Calculated properties

| crystal | symmetry | system | theory | remark | result | observed |
|---|---|---|---|---|---|---|
| 1T-MoS$_{2}$ | P-3m1, No. 164 | - | r2SCAN, intrinsic part, bands filled at 300 K | - | SHC for spin along the spin-current direction (r2SCAN) 118 ħ/e S/cm; intrinsic spin Hall conductivity calculated with r²SCAN -121 ħ/e S/cm | - |
| W$_{2}$BeB | Amm2, No. 38 | (104) surface | r2SCAN | - | γ$_{surf}$ 3.57 J/m² | - |
| BaMg$_{2}$Si$_{2}$O$_{7}$ | C2/c, No. 15 | - | r2SCAN | - | cell volume per atom 13.2 Å³/atom | volume 13.19 Å³/atom (diffraction) |
| LiCu$_{2}$Si | Fm-3m, No. 225 | (210) surface | r2SCAN | - | γ$_{surf}$ 1.33 J/m² | - |
| Sc4SbTe3 | I4/mmm | - | r2SCAN+D4, from the optical spectrum | - | plasma frequency of the conduction electrons 4.08 eV | - |
| Tm$_{4}$NiAl | F-43m, No. 216 | - | r2SCAN | - | density ρ 8.98 g/cm^3; E$_{hull}$ (compound itself excluded from the hull) -14 meV per atom; density of states at the Fermi level 0.91 per eV per atom | - |
| CdGaSbS | Pmn2$_{1}$, No. 31 | temperature: 300, mass of: S, mass: 79.0 | Boltzmann equation in r2SCAN+rVV10, with S's mass set to 79 | - | average lattice thermal conductivity at room temperature (BTE, r2SCAN) with the atomic mass of one element changed 7.85 W m⁻¹ K⁻¹; largest principal value of the r2SCAN BTE lattice thermal conductivity tensor at room temperature with the mass of one element artificially altered 9.01 W m⁻¹ K⁻¹; lattice thermal conductivity along the least conductive direction at room temperature (BTE, r2SCAN, one element's atomic mass modified) 6.64 W m⁻¹ K⁻¹; r2SCAN-BTE phonon thermal conductivity anisotropy factor (highest/lowest direction) at room temperature after changing the atomic mass of one element 1.36; isotopically pure average lattice thermal conductivity at room temperature (r2SCAN, BTE, one element's mass changed) 7.94 W m⁻¹ K⁻¹; mean phonon Γ/ω at room temperature (r2SCAN BTE, atomic mass of one species altered) 1.34 % | - |
| ordered CdSe$_{0.2}$S$_{0.8}$ | Cmc2$_{1}$, No. 36 | - | r2SCAN | - | cell volume per atom 26.0 Å³/atom | - |
| Al$_{4}$Cr$_{2}$O$_{9}$ | P-3c1, No. 165 | - | r2SCAN+U | - | density ρ 4.42 g/cm^3 | - |
| YInS$_{3}$ | P2$_{1}$/m, No. 11 | - | Boltzmann equation in r2SCAN+rVV10 | - | ⟨Γ/ω⟩ (phonon BTE, r2SCAN, 300 K) 4.66 % | - |
| PbLa$_{2}$Se$_{4}$ | I-42d, No. 122 | (211) surface | r2SCAN+rVV10 | - | γ$_{surf}$ 0.72 J/m² | - |
| double perovskite Sr$_{2}$CaTeO$_{6}$ | - | - | r2SCANh | - | enthalpy of formation -2.62 eV atom⁻¹ | - |
| BiInS$_{2}$ | R-3m, No. 166 | - | r2SCAN | - | density ρ 6.13 g/cm^3; E$_{hull}$ (compound itself excluded from the hull) 169 meV per atom; cohesive energy (E$_{coh}$) 3.05 eV atom⁻¹; density of states at the Fermi level 0.00 per eV per atom | - |
| Y$_{3}$CuO | Pnma, No. 62 | - | r2SCAN | - | net magnetic moment μ 0.00 μB per atom | - |
| PbAl$_{2}$O$_{5}$ | Cmcm, No. 63 | - | r2SCANh | - | calculated bandgap 2.90 eV | - |
| GeSiSe$_{3}$ | P2$_{1}$/c, No. 14 | (110) surface | r2SCAN+D4 | - | γ$_{surf}$ 0.18 J/m² | - |
| HfZr$_{5}$N$_{3}$ | Cmmm, No. 65 | - | r2SCAN+rVV10 | - | cell volume per atom 15.9 Å³/atom | - |
| Li$_{3}$N | P6$_{3}$/mmc, No. 194 | - | HSE06+D3 | - | calculated bandgap 2.31 eV | Li3N (P6/mmm): band gap 2.2 eV (300 K) |
| Mo$_{7}$Tc | P4/mmm, No. 123 | (111) surface | r2SCAN | - | E$_{vac}$ − E$_{F}$ 4.10 eV | - |
| ScNiGa$_{2}$ | Cmcm, No. 63 | (112) surface, no spin | r2SCAN | - | E$_{vac}$ − E$_{F}$ 4.28 eV | - |
| PbMn$_{2}$O$_{6}$ | P-31m, No. 162 | - | r2SCAN+U | - | bulk modulus 184 GPa | - |
| Cu2HgSnSeS3 | Cm | - | HSE06 | - | net magnetic moment μ 0.00 μB per atom | - |
| YGa$_{3}$ | Pm-3m, No. 221 | - | r2SCAN | - | density ρ 6.46 g/cm^3; E$_{hull}$ (compound itself excluded from the hull) 53 meV per atom; cohesive energy (E$_{coh}$) 3.70 eV atom⁻¹; density of states at the Fermi level 0.43 per eV per atom | - |
| HfSnSi$_{4}$O$_{12}$ | C2/c, No. 15 | - | r2SCAN | without LO-TO splitting | highest optical phonon frequency at Γ 1146 cm^-1 | - |
| RbAu3In4 | P4/mmm | - | r2SCAN | - | net magnetic moment μ 0.00 μB per atom | - |
| dolomite-type SrSn(BO$_{3}$)$_{2}$ | - | - | r2SCAN, of the electrons alone, at long wavelengths | - | birefringence δ 0.118; index of refraction 1.736 | - |
| Ti$_{3}$W$_{2}$O$_{12}$ | Pbcn, No. 60 | - | Meep, on r2SCAN with the gap of HSE06 | - | wire-grid polarizer extinction ratio at 193 nm 26.1 dB; transmission of the wire grid at 193 nm 28 % | - |
| Ba$_{2}$RhPd | P6$_{3}$/mmc, No. 194 | - | rev-vdW-DF2 | the magnetic order is undecided | maximum on-site magnetic moment 0.03 μB; J$_{s}$ 0.04 T; magnitude of the spin polarisation of the Fermi-level density of states 29 % | - |
| Ag$_{2}$FeSnTe$_{4}$ | I-42m, No. 121 | temperature: 300 | Boltzmann equation in PET-OMat, on a structure that the potential relaxed and DFT didn't | - | average lattice thermal conductivity at room temperature from the Boltzmann transport equation with a machine-learned potential 1.98 W m⁻¹ K⁻¹; highest principal lattice thermal conductivity at room temperature from the Peierls–Boltzmann equation with a machine-learned force field 2.04 W m⁻¹ K⁻¹; MLIP-BTE phonon thermal conductivity at room temperature, minimised over all directions 1.87 W m⁻¹ K⁻¹; κ$_{L}$ anisotropy (max/min) at room temperature from the phonon BTE with an ML potential 1.09; direction-averaged LTC in the isotopically pure limit at room temperature (MLP-based phonon BTE) 2.00 W m⁻¹ K⁻¹; mean ratio of phonon linewidth to phonon frequency at room temperature from the Boltzmann equation with MLIP force constants 3.36 % | - |
| Cu$_{3}$AsSe$_{2}$S$_{2}$ | C2, No. 5 | - | r2SCAN | - | enthalpy of formation -0.23 eV atom⁻¹ | - |
| inverse spinel NiFe2O4 | Imma | - | HSE06, on the structure from r2SCAN+U, of the electrons alone, at long wavelengths | - | index of refraction 2.311; birefringence δ 0.064 | NiFe2O4 (trevorite, Fd-3m): refractive index 2.3 (at 589 nm) |
| Pd₈AuTe₂ | C2/m, No. 12 | - | r2SCAN | - | spectral width of the hyperbolic region 0.00 eV; C* value in CIELAB colour space 1.8; CIELAB L* 81; a* (+ red, − green) 1; colour coordinate b* 1; smallest principal value of ħω_p 3.36 eV | - |